DFT results

crystal  space group  case  theory  remark  result  observed
Ge1 Ru2 Si1 Sr1  I4mm  -  r2SCAN  -  crystal density 6.912 g/cc; ⟨d_NN⟩ 2.563 Å; mean nearest-neighbour (NN) distance of germanium for a coordination number of 4 2.435 Å; mean nearest-neighbour (NN) distance of silicon for a coordination number of 4 2.356 Å  -
Mo2 P4 Ta1 W1  Amm2  -  r2SCAN  -  computed bandgap energy 0.00 eV  -
Mg2CdTe2Se  Cmc21  -  WC  -  hole conductivity effective mass (directional harmonic mean) 0.390 m0; mixing energy relative to Mg2CdTe3 and Mg2CdSe3 in the Cmc21 structure 15.29 meV/atom  -
Ag2 As1  P4/nmm  -  r2SCAN  -  crystal density 8.581 g/cc; ⟨d_NN⟩ 2.690 Å; unit cell dimension a 4.117 Å; c-axis length 6.638 Å; average first-shell bond length around the Ag site 2.892 Å  -
Mg4 Se5 Sn1  Immm  -  r2SCAN  -  m_e* 0.32 m0  -
Ag2O3  Fdd2  -  MACE-MPA-0 (machine-learned potential)  -  lowest zone-center optical phonon frequency (negative if imaginary) 78.03 cm⁻¹  -
Ni1 Pd1 Sn1 Ti1  F-43m  -  MACE-MPA-0 (machine-learned potential)  without LO-TO splitting  maximum zone-center phonon frequency (no LO-TO splitting) 181 cm⁻¹  -
rhombohedral WS2  -  uniaxially strained by +2.4% along [1-100]  r²SCAN+D3(BJ)  -  ΔE vs. the undeformed cell 7.314 meV/atom; uniaxial stress σ (positive in tension) 5.423 GPa  -
Ge3 Si7  Imm2  ε = +1% along [010], all other strain components zero  HSE06  without LO-TO splitting  maximum zone-center phonon frequency (no LO-TO splitting) 507 cm⁻¹  Ge3 Si7 (alloy, Fd-3m): highest zone-centre phonon 499 cm⁻¹ (film, Raman)
beta-BeO  -  +3% isotropic strain within the (110) plane  HSE06  -  computed bandgap energy 8.56 eV  unstrained BeO (P63mc): band gap 10.6 eV
Pt2SSe  P-4m2  -3% uniaxial strain along [110]  PET-OMAD-S (machine-learned potential)  -  lowest zone-center optical phonon frequency (negative if imaginary) 94.11 cm⁻¹  -
Ag2 As2 La1  P-3m1  -  OFR2  -  volume per atom 22.6 Å³/atom  -
L12 PtNi3  Pm-3m  -2% biaxial strain in the (110) plane  PET-OMat-S (machine-learned potential)  -  ΔE vs. the undeformed cell 11.12 meV/atom; average in-plane stress (σ_xx + σ_yy)/2 (tensile > 0) -7.414 GPa  -
Pd4 Ti1 W1  P4/mmm  -  HISS  -  computed bandgap energy 0.00 eV  -
Ge1 Hf1 N2 O1  I4mm  in the HfZrN2O lattice  MS0  -  DOS within ~0.2 eV of E_F 0.074 states/eV per atom  -
TbCo2B2  I4/mmm  -  PBEsol  not the ground state  E_f -0.62 eV atom⁻¹  -
Ag3 Mg3 Pd2  P-62m  -  PBEsol  -  DOS within ~0.2 eV of E_F 0.326 states/eV per atom; shear modulus (VRH average) 33.41 GPa; Young's modulus (Voigt–Reuss–Hill average) 89.37 GPa; single-crystal elastic constant C11 146.0 GPa; single-crystal elastic constant C12 83.85 GPa; single-crystal elastic constant C13 62.30 GPa  -
Ti3C2Ge  P63/mmc  -  HSE06  -  DOS within ~0.4 eV of E_F 0.257 states/eV per atom  -
Be1 Hg1 Te4 Zn2  I-4  -  PBEsol  -  hole conductivity effective mass (directional harmonic mean) 0.180 m0; shear modulus (VRH average) 23.72 GPa; Young's modulus (Voigt–Reuss–Hill average) 61.51 GPa; single-crystal elastic constant C11 71.22 GPa; single-crystal elastic constant C12 39.86 GPa  -
As1 Cl3 Zn3  Pm  -  r2SCAN  -  volume per atom 25.4 Å³/atom  -
Au2 B1 C1 In2 Ni4  I4/mmm  -  PBEsol  -  DOS within ~0.2 eV of E_F 0.402 states/eV per atom  -
In5 La1 Ru1  P4/mmm  -  HSE06  -  E_f -0.44 eV atom⁻¹  -
Pd6 Se3 Te1  R3  -  r2SCAN  -  crystal density 8.525 g/cc; ⟨d_NN⟩ 2.564 Å; unit cell dimension a 6.553 Å; c-axis length 15.76 Å; mean nearest-neighbour (NN) distance of tellurium for a coordination number of 6 2.652 Å; mean nearest-neighbour (NN) distance of selenium for a coordination number of 6 2.566 Å  -
PbSn2ZnS4  Cm  -  HSE06  -  volume per atom 25.8 Å³/atom  -